DFT results

Task: estimate the r²SCAN result for NaAlSi2S6 (P32).
Answer: average volume per atom 23.0 Å³/atom

Task: estimate the r²SCAN result for PbSbTe2 (R-3m).
Answer: net magnetization 0.00 Bohr magnetons per atom

Task: estimate the DD-RSH-CAM result for AlLiK2P2 (Ibam).
Answer: calculated energy gap 3.16 eV

Task: estimate the r²SCAN result for CsCd2As2 (I4/mmm).
Answer: net magnetization 0.00 Bohr magnetons per atom

Task: estimate the r²SCAN+rVV10 result for MgNaPO4 (P21).
Answer: calculated energy gap 5.14 eV

Q: What does r²SCAN give for MoP (P63/mmc)?
A: The formation energy is -0.65 eV/atom.

Q: What does PBEsol give for BaPoB2O6 (R-3)?
A: The net magnetization is 0.00 Bohr magnetons per atom.

Q: What does r²SCAN+rVV10 give for ordered Sc0.5Al0.5N (R-3m)?
A: The average volume per atom is 9.8 Å³/atom.

Q: What does PBEsol give for ZnPtY2 (Fm-3m) (wavelength: 633, thickness: 10)?
A: The minimum principal-axis plasma energy ħω_p,min is 3.85 eV, the power reflection coefficient at 633 nm is 52 %, the −ε_1/ε_2 at 633 nm is 0.52, the lightness L* is 67, the redness (a*) is 16 and the yellowness (b*) is 7.

Task: estimate the PBEsol result for Rh2LaGe2 (I4/mmm).
Answer: phonon-limited TCR at 300 K 0.36 % per K

Q: What does r²SCAN+rVV10 give for HgCs2S (R3m)?
A: The net magnetization is 0.00 Bohr magnetons per atom.

Q: What does a learned potential, on a structure that the potential relaxed and DFT didn't give for BeP2O6 (Pc)?
A: The V_MLIP (MLIP-relaxed geometry, not DFT-relaxed) is 13.49 Å³/atom, the energy of formation ΔE_f from a machine-learned interatomic potential at the geometry optimized with that potential rather than DFT is -2.625 eV/atom and the ΔE_MLIP vs. competing phases (MLIP-relaxed, not DFT-relaxed) is 22 meV per atom.
As measured, BeP2O6 (P21/c) has a volume of 11.51 Å³/atom (diffraction).

Q: What does r²SCAN give for ordered Hf0.5Zr0.5O2 (P-1)?
A: The calculated density is 7.92 g cm⁻³, the decomposition energy (negative if stable) is 0 meV per atom and the E_coh is 7.67 eV/atom.

Q: What does vdW-DF3-opt2 give for PbGe3Se4 (R3m)?
A: The formation energy is -0.30 eV/atom.

Task: estimate the r²SCAN, for the best-conducting or the mean polarisation result for thiospinel CuIr2S4 (Fd-3m).
Answer: lowest plasmon resonance energy (max-conductivity or avg. polarization) 1.03 eV

Task: estimate the r²SCAN result for NaAlF4 (C2/m).
Answer: calculated density 2.53 g cm⁻³ and E_coh 4.94 eV/atom